First-principles data

* KB3S5 (P1), uniaxially strained by +2.4% along [010], zero transverse strain: BEEF-vdW calculated band-gap energy 2.7 eV
* Ta2HfC3 (Immm): HSE06 (remark: doubtful: it includes the strain energy of another functional's geometry) enthalpy of formation -0.9 eV per atom
* MgTlBiCl6 (P312): LDA (remark: doubtful: it relaxed to a cell whose proportions differ from the given one's by over 8%; without LO-TO splitting) highest optical phonon frequency at Γ 297 cm-1
* Sr2SeI2 (P-3m1): optB88-vdW hole effective mass (harmonic mean over directions) 0.662 m_e, G_VRH 10.52 GPa, aggregate Young's modulus Y (VRH) 26.69 GPa, second-order elastic constant C11 42.51 GPa, second-order elastic constant C12 12.53 GPa
* CoIr3Sb4S4 (R3): HSE06 enthalpy of formation -0.6 eV per atom
* Ru5Ir (P-62m): HSE06 second-order elastic constant C44 214.9 GPa, Poisson's ratio (Voigt–Reuss–Hill average) 0.250, isotropic aggregate VP 6.827 km s⁻¹, transverse elastic wave velocity in the polycrystal 3.943 km s⁻¹, Debye temperature from elastic constants 550.0 K
* MoWAl (I4mm): HSE06 electronic density of states near the Fermi level (within about 0.2 eV) 0.624 states/eV per atom, Fermi-surface average of vF 4.443 10⁵ m/s
* ZnInAlS4 (I-4), lattice parameters set to ZnGaAlS4 values: PBEsol calculated band-gap energy 2.2 eV
* lutetium niobate (Cmc2_1): LDA electron effective mass 1.44 m_e
* Ag2CaCl4 (C2/m): PBEsol calculated minimum vertical band gap 2.343 eV
* CsAcSe2 (P6_3/mmc): LDA enthalpy of formation -1.8 eV per atom
* barium monosilicide (Cmcm): optB88-vdW volume 32 Å³ per atom; vs experimental value: volume 30.97 Å³/atom (diffraction)
* Fe2Co3Ge (P-3m1), -3% uniaxial strain parallel to [0001]: MS-PBEl net spin moment 1.8 μ_B/atom
* In4AuSb5 (R3m): HSE06 calculated band-gap energy 0.0 eV
* CsInF2Cl2 (P4/mmm): PET-MAD-S 1.6 (machine-learned potential) (remark: without LO-TO splitting) highest optical phonon frequency at Γ 480 cm-1
* BaSr3SbBr5 (Imm2): PBEsol volume 36 Å³ per atom